DFT results

CH4N2S [P21/c]; HSE06+D3; b-axis length: 7.036 Å; lattice parameter c: 13.22 Å; crystallographic density Dx: 1.329 g cm⁻³; average nearest-neighbour interatomic distance: 1.141 Å; conventional unit-cell parameter β: 96.57 °; shortest bond length from S to its first coordination sphere: 1.624 Å; vs measured: a = 4.237, b = 7.145, c = 13.009 Å (300 K, synchrotron X-ray powder diffraction, on the paper's own axes), density 1.305 g/cm³
InWN3 [No. 26], biaxially strained by +3% in the (001) plane; DFT (PBEsol); b-axis length: 6.258 Å; lattice parameter c: 5.510 Å; crystallographic density Dx: 8.924 g cm⁻³; average nearest-neighbour interatomic distance: 1.944 Å; shortest bond length from N to its first coordination sphere: 1.809 Å; distance from nitrogen to the furthest atom in its first coordination sphere: 1.993 Å
FePt2Ni3 [No. 47], P = 4 GPa; r2SCAN meta-GGA (remark: doubtful: two programs disagree under PBEsol); b-axis length: 3.496 Å
Sn2P3O10 [No. 8]; r2SCAN meta-GGA; b-axis length: 14.59 Å; lattice parameter c: 4.836 Å; crystallographic density Dx: 4.170 g cm⁻³; average nearest-neighbour interatomic distance: 1.609 Å; conventional unit-cell parameter β: 99.73 °
CaBiF6 [No. 12]; r2SCAN+D3(BJ) (remark: doubtful); b-axis length: 8.160 Å
C24H14N2O2Te2 [No. 14]; HSE06+D3 (remark: doubtful: two programs disagree under rVV10); b-axis length: 4.722 Å
KCN (potassium cyanide) [No. 9], P = 2 GPa; DFT (PBEsol) (remark: doubtful); b-axis length: 4.470 Å
C18H10Te4 [No. 2]; r2SCAN+D3(BJ); b-axis length: 7.383 Å; lattice parameter c: 8.799 Å; crystallographic density Dx: 2.944 g cm⁻³; average nearest-neighbour interatomic distance: 1.286 Å; shortest bond length from H to its first coordination sphere: 1.081 Å; distance from hydrogen to the furthest atom in its first coordination sphere: 1.089 Å